DFT results

At the RPBE level, CuAu-ordered InGaP2 in P-4m2 shows a calculated band gap of 0.71 eV. Measurements on InGaP2 (phase not stated) find a band gap of 1.8 eV.
According to DFT-PBEsol, B_Ge (next to 4 Ge) in tin germanide SnGe₂ in P3m1, No. 156 (1 in 16) has an energy of substitution of 1.39 eV.
According to DFT-r2SCAN, a (100) slab of Fe₂AlB₂ MAB phase (8.7 Å film) (remark: doubtful) has an E_vac − EF of 4.70 eV.
According to DFT-PBEsol, the hafnium zirconium titanium oxide HfZrTi₂O₈ in C2, No. 5 has a ρ of 5.368 g/cm3, a mean nearest-neighbour distance of 1.935 Å, a length of lattice vector a of 10.04 Å, a lattice constant b of 5.520 Å, a c-axis length of 5.511 Å and a ∠(a, c) of the conventional cell of 90.64 deg.
At the AM05 level, Sb_Ti in dolomite-type BaB₂TiO₆ (1 in 4) (remark: doubtful: it includes the strain energy of another functional's geometry) shows an energy of substitution of 6.21 eV.
At the PBEsol+D3(BJ) level, Ga₂Al₂SbAs₃ in Fmm2, No. 42 (remark: doubtful) shows a me* of 0.05 mₑ.
According to DFT-PBEsol, a (11-20) slab of delafossite PdCoO₂ (4.2 Å film) has a mean nearest-neighbour distance of 1.858 Å, a geometric slab thickness excluding atomic radii of 2.755 Å and a minimum distance between any two atoms of 1.812 Å.
At the CHGNet 0.3.0 (machine-learned potential) level, a (100) slab of TiSiGe in C2/m, No. 12 (6.9 Å film) shows a specific surface energy of 0.89 J/m^2.
At the DFT-PBE level, the (11-20) surface of TiNi3Al2 in P-3m1 (6.1 Å film) shows an electronic DOS in a window of about ±0.2 eV centered on the Fermi energy of 0.621 states/eV per atom.
According to DFT-PBE, the (001) surface of CoB in Pnma (7.8 Å film) has an E_vac − EF of 4.83 eV.
At the DFT-PBEsol level, a (110) slab of Fe-Co-Pd compound Fe₂CoPd in P4/mmm, No. 123 (3.8 Å film) shows a net spin moment of 1.99 μ_B/atom.
According to AM05, the Li-Mg-Hg compound Li₂MgHg in P4/mmm, No. 123 has a bulk elastic modulus of 32 GPa.
According to DFT (LDA), Zn_Al in GaAlCO in P3m1, No. 156 (1 in 9) (remark: doubtful: it includes the strain energy of another functional's geometry) has an energy of substitution of 0.53 eV.
At the DFT-PBE level, a (100) slab of YB₄ (yttrium tetraboride) in P4/mbm, No. 127 (3.5 Å film) shows an E_vac − EF of 3.52 eV. When YB4 (phase not stated) is measured, the work function is 3.2 eV (1530 to 1890 K, Richardson value, powder cathode on Ta after conditioning, thermionic emission).
According to DFT-PBE, a (100) slab of rutile vanadium dioxide in P4₂/mnm, No. 136 (11.5 Å film) has a specific surface energy of 0.45 J/m^2.
At the DFT-PBEsol level, Ge_N (site 1 of 2) in beta-silicon nitride in P6₃/m, No. 176 (1 in 16) (remark: doubtful) shows a net spin magnetisation per cell of 0.500 Bohr magnetons and a max. atomic spin moment ms of 0.156 Bohr magnetons.
At the DFT-r2SCAN level, LaMo6S8 in R-3 shows a length of lattice vector a of 9.201 Å and a c-axis length of 11.55 Å. Measurements on it find a = 9.12, c = 11.48 Å (rhombohedral, hexagonal axes).
At the DFT-PBEsol level, the cesium hafnium sulfide Cs₂HfS₃ in P2₁/m, No. 11 shows a me* of 0.71 mₑ.
At the DFT-PBEsol level, a (11-20) slab of CuPt-ordered GaAlAs₂ (4.0 Å film) shows an ionisation energy of 5.46 eV.
At the PET-MAD-S 1.6 (machine-learned potential) level, the Pt-Cu-Al compound PtCuAl₄ in R-3m, No. 166 shows a formation enthalpy of -0.57 eV per atom.
According to DFT-PBE, the (111) surface of L12 Pd3Sn in Pm-3m (13.8 Å film) has an E_vac − EF of 4.82 eV.
According to DFT-PBEsol, a (010) slab of niobium tungsten silicide NbWSi₄ in P2₁/m, No. 11 (9.1 Å film) has an electronic DOS in a window of about ±0.2 eV centered on the Fermi energy of 0.561 states/eV per atom.
At the DFT-PBE level, Zn_Al in copper indium aluminum oxide Cu₂InAlO₄ in R-3m, No. 166 (1 in 4) (remark: doubtful: it includes the strain energy of another functional's geometry) shows an energy of substitution of 3.79 eV.
According to PET-OMAD-S (machine-learned potential), Li₂BaSrB₆S₁₂ in P1, No. 1 has a Hill shear modulus of 9.52 GPa, an E_VRH of 24.98 GPa, a maximum zone-centre phonon frequency ω_max of the modelled cell of 935.3 1/cm, a formation energy referenced to the Cc phases of LiBaB₃S₆ and LiSrB₃S₆ of 0.408 meV atom⁻¹, a VRH Poisson's ratio of 0.312 and a polycrystalline longitudinal elastic wave velocity vl of 3.759 km s⁻¹.
According to PBE+D3(BJ), a (110) slab of chalcopyrite silver thiogallate in I-42d, No. 122 (4.1 Å film) has an electron affinity of 3.88 eV.
According to DFT-r2SCAN, Cs₂LiIrC₆N₆ in Fm-3m, No. 225 has a calculated maximum gap around the Fermi energy of 5.859 eV and a calculated E_gap (HOMO-LUMO) of 5.859 eV.
At the DFT-PBE level, Y_Hf in lithium hafnium oxide Li₆Hf₂O₇ in C2/c, No. 15 (1 in 4) shows a length of lattice vector a of 10.50 Å, a lattice constant b of 6.001 Å, a c-axis length of 10.36 Å, a mean distance between the dopant and its 6 nearest neighbours of 2.246 Å and a relative change in mean atomic volume of 2.815 %.
According to DFT-PBEsol, the sodium indium selenide NaInSe₂ in R-3m, No. 166 has a calculated minimum vertical band gap of 1.217 eV.
According to DFT-PBE, a (0001) slab of CO₂ (carbon dioxide) in P3₁21, No. 152 (6.1 Å film) has a specific surface energy of -1.08 J/m^2.
According to DFT-r2SCAN, Zn substituting for In (site 3 of 4) in In4GaAs2Sb3 in Cm (1 in 12) has a length of lattice vector a of 14.63 Å, a lattice constant b of 4.398 Å, a c-axis length of 10.87 Å, a mean distance between the dopant and its 4 nearest neighbours of 2.590 Å and a relative change in mean atomic volume of -2.224 %.
According to HSE06@PBE, a slab model of the (110) surface of hafnium tin sulfide HfSnS₄ (about 8 Å thick ({100} on the underlying cubic axes), with O for the outermost S) has a calculated minimum vertical band gap of 1.675 eV.
At the PBE+D3(BJ) level, a free-standing 2D crystal of 3R-molybdenum disulphide in R3m, No. 160 (1 layer) shows an ionisation energy of 5.92 eV. In experiments on MoS2 (2H monolayer, P63/mmc), the ionisation energy is 6.02 eV (monolayer, UPS).